DFT results

Q: What does optB88-vdW give for Hf incorporated on the vanadium sublattice (Hf_V) in VNbO₄ [Pmma] (1 in 4)?
A: The total spin moment m_s of the cell is 6.925 μB and the maximum local spin moment is 1.658 μB.

Task: estimate the HSE03 result for Au₆InSb [Pmm2].
Answer: D(E) averaged from about 0.4 eV below to about 0.4 eV above E_F 0.239 states/eV per atom

Task: estimate the DFT-PBEsol result for L12 NbIr₃.
Answer: V/N 14.6 Å3/atom
Experimentally, NbIr3 (Pm-3m) has a volume of 14.75 Å³/atom (diffraction).

Q: What does rigid-ion Morse (force field) give for rhombohedral BaTiO3 [R3m] (remark: doubtful)?
A: The V/N is 12.8 Å3/atom.
Experiment gives it a volume of 12.83 Å³/atom (diffraction).

Task: estimate the DFT (r2SCAN) result for Y8C3NS4 [R-3m].
Answer: lattice parameter a 7.390 Å and cell length c 18.93 Å

Q: What does DFT-PBEsol give for a neutral N self-interstitial (Nᵢ) in HfTa₂Nb₃N₆ [P6̄m2] (48-atom cell)?
A: The D(E) averaged from about 0.4 eV below to about 0.4 eV above E_F is 0.226 states/eV per atom.

Task: estimate the DFT-PBEsol result for Ru incorporated on the Fe sublattice (Ru_Fe) in TiFeO₄ [I4̄m2] (1 in 5) (remark: doubtful).
Answer: substitutional energy 0.63 eV

Task: estimate the HSEsol result for the (110) surface plane of ZrTiPdIn [P4mm] (6.4 Å film).
Answer: D(E) averaged from about 0.2 eV below to about 0.2 eV above E_F 0.483 states/eV per atom

Q: What does DFT-PBEsol give for the (0001) surface plane of WPt₃ [P6₃/mmc] (9.2 Å film)?
A: The D(E) averaged from about 0.2 eV below to about 0.2 eV above E_F is 0.547 states/eV per atom.

Task: estimate the DFT-PBEsol result for P substituting for C (site 2 of 2) in Si8C7Ge [F-43m] (1 in 28) (remark: doubtful).
Answer: substitutional energy 0.47 eV

Q: What does r2SCAN+rVV10 give for Sb incorporated on the Os sublattice (Sb_Os) in OsBr₄ [Cmmm] (1 in 6)?
A: The substitutional energy is -1.36 eV.

Task: estimate the HSEsol result for substitutional Li (Li_Cr) (14-fold site) in A15 Cr (1 in 32).
Answer: D(E) averaged from about 0.4 eV below to about 0.4 eV above E_F 0.449 states/eV per atom